PBE gives MgZnSnSiO6 (space group R3) (2 + 2 superlattice) (remark: doubtful: it includes the strain energy of another functional's geometry) a formation energy of -2.00 eV per atom.

MACE-MPA-0 (machine-learned potential) gives Ta2MoCo (space group Fm-3m) a formation energy of -0.16 eV per atom.

PBE predicts that HfZrTiSnO8 (space group C222) (2 + 2 superlattice) (remark: doubtful: it includes the strain energy of another functional's geometry) has a formation energy of -2.85 eV per atom.

PBE+D3(BJ) predicts that a sheet of HfSTe has a formation energy of -0.99 eV per atom.

PW91 predicts that D0a NbNi3 has a formation energy of -0.33 eV per atom. Experimentally, it has a formation enthalpy of -130 kJ/mol, or -0.33 eV per atom (give or take 0.049, by calorimetry).

MACE-MPA-0 (machine-learned potential) predicts that HfTiCN (space group P-6m2) (4 + 4 superlattice) has a formation energy of -1.23 eV per atom.

rSCAN predicts that Ta2SnPbS4 (space group P-3m1) (1 + 1 superlattice) (remark: doubtful: it includes the strain energy of another functional's geometry) has a formation energy of -0.98 eV per atom.

PBEsol predicts that Ti2NbVSi3Pd (space group Pmm2) (1 + 1 superlattice) has a formation energy of -0.54 eV per atom.

PET-OMat-S (machine-learned potential) predicts that SrNaInHg (space group P4/nmm) (1 + 1 superlattice) has a formation energy of -0.31 eV per atom.

r2SCAN gives In2MnAlO6 (space group P-3m1) (2 + 2 superlattice) (remark: doubtful: it includes the strain energy of another functional's geometry) a formation energy of -2.28 eV per atom.

PBEsol gives half-Heusler TiNiSi a formation energy of -0.82 eV per atom.

PET-OMat-S (machine-learned potential) predicts that GaAlNAs (space group P3m1) has a formation energy of -0.26 eV per atom.